Crystal, Symmetry, Case, Functional, Remark, Highest phonon wavenumber at q = 0 (without LO–TO splitting) [1/cm], experiment
MgZnO2, Pmc21, "+2% uniaxial strain along [100], other dimensions held", rigid-ion Morse (force field), without LO-TO splitting, 623, -
silica (SiO₂), "Pna2₁, No. 33", -, non-SCC DFTB (tight binding), without LO-TO splitting, 1176, "SiO2 (rutile (stishovite), P42/mnm): highest zone-centre phonon 967 cm⁻¹ (Raman scattering)"
δ-titanium hydride, "Fm-3m, No. 225", +2.4% axial strain in the [111] direction, PBEsol, without LO-TO splitting, 1340, -
SnGaHf₆, "P-6m2, No. 187", -, PET-OMat-S (machine-learned potential), without LO-TO splitting, 162, -
HfPtSe4, P2/m, -, rVV10, without LO-TO splitting, 209, -
In2GaPAs2, Imm2, "+1.5% biaxial strain in the (100) plane, other dimensions held", PBE, without LO-TO splitting, 294, -
aluminum nitride (AlN), "P6₃mc, No. 186", fixed NbN cell, PBEsol, without LO-TO splitting, 659, "AlN (F-43m): highest zone-centre phonon 646 cm⁻¹ (film, infrared spectroscopic ellipsometry)"
TaScSr₂O₆, "Amm2, No. 38", -, PBEsol, without LO-TO splitting, 800, -
CrTiTa₂O₈, "Imm2, No. 44", -, PET-OMat-S (machine-learned potential), without LO-TO splitting, 774, -
GaTl₃Li₄Se₈, "R3m, No. 160", -, PET-OMAD-S (machine-learned potential), without LO-TO splitting, 408, -
Hf₂ZrSSe₅, "P3m1, No. 156", +0.5% axial strain in the [0001] direction, r²SCAN+rVV10, without LO-TO splitting, 303, -
ordered Sn₀.₁₂₅Ge₀.₁₂₅Si₀.₇₅, "P-42m, No. 111", -, GFN1-xTB (tight binding), without LO-TO splitting, 445, -
yttrium niobate (YNbO₄), "P-4m2, No. 115", -, PBEsol, without LO-TO splitting, 647, "YNbO4 (M fergusonite (monoclinic), C2/c): highest zone-centre phonon 815 cm⁻¹ (powder, Raman-active modes only, Raman spectroscopy)"
ScYN₂, "P4/mmm, No. 123", -, rSCAN, without LO-TO splitting, 535, -
In₃AgAs₂Se₂, "P-4m2, No. 115", -, PET-OMAD-S (machine-learned potential), without LO-TO splitting, 219, -
rock-salt barium telluride, "Fm-3m, No. 225", -, PBEsol, without LO-TO splitting, 95, -
ZrAsBr, -, "isolated sheet, biaxial in-plane strain ε = +4%", PET-MAD-S 1.6 (machine-learned potential), without LO-TO splitting, 233, -
ordered Zn₁.₅Mg₁.₅N₂, "P2/m, No. 10", -, PBE, without LO-TO splitting, 678, -
rock-salt magnesium oxide, -, +1.2% (001) biaxial strain, PBE, without LO-TO splitting, 401, "unstrained MgO (rocksalt, Fm-3m): highest zone-centre phonon 396 cm⁻¹ (single crystal, 300 K, infrared spectroscopic ellipsometry)"
hcp copper, -, -, GFN1-xTB (tight binding), without LO-TO splitting, 149, -
4H-ZnS, P63mc, +1.6% biaxial strain in the (0001) plane, PBEsol, without LO-TO splitting, 331, unstrained ZnS (F-43m): highest zone-centre phonon 277 cm⁻¹ (Raman scattering at room temperature)
Ta₂YScO₈, "C2, No. 5", -, MACE-MPA-0 (machine-learned potential), without LO-TO splitting, 784, -
Hf₂SnSrO₆, "P4/mmm, No. 123", -, PBEsol, without LO-TO splitting, 793, -
AlNO₄, "P3₁21, No. 152", -, MACE-MPA-0+D3(BJ) (machine-learned potential), without LO-TO splitting, 986, -
PbRu2ZrO6, P4/mmm, -, PBEsol, without LO-TO splitting, 730, -
ordered Ba₀.₅Ca₀.₅TiO₃, "P4mm, No. 99", fixed BaSrTi₂O₆ cell, PBEsol, without LO-TO splitting, 803, -
titanium disulfide (TiS₂), -, isolated sheet, PBEsol, without LO-TO splitting, 386, -
Ba2ZrNbO6, P4/mmm, -, MACE-MPA-0 (machine-learned potential), without LO-TO splitting, 574, -
TlCu2Br3, Cmcm, -, MACE-MPA-0 (machine-learned potential), without LO-TO splitting, 215, -
GaAlB2N4, Cm, +3% uniaxial strain along [001], PBEsol, without LO-TO splitting, 979, -
MoNb, "Cmmm, No. 65", +1.5% (100) biaxial strain, PBEsol, without LO-TO splitting, 239, -
Bi₅Sb₃, "R3m, No. 160", -, PW91, without LO-TO splitting, 126, -